We ran DFT (r2SCAN) on LaAlO3 [Imma] and found that its volume is 10.9 Å^3/atom. When LaAlO3 (Pm-3m) is measured, the volume is 11.08 Å³/atom (diffraction).

When HfNi2Cu3 [P6/mmm] is calculated with DFT (r2SCAN), the volume is 12.9 Å^3/atom.

We ran DFT (r2SCAN) on SrRhNiGa2 [I-4m2] and found that its volume is 18.6 Å^3/atom.

When ordered CdS0.75Te0.25 [Cm] is calculated with PET-OMAD-S+D3(BJ) (machine-learned potential), the volume is 26.0 Å^3/atom.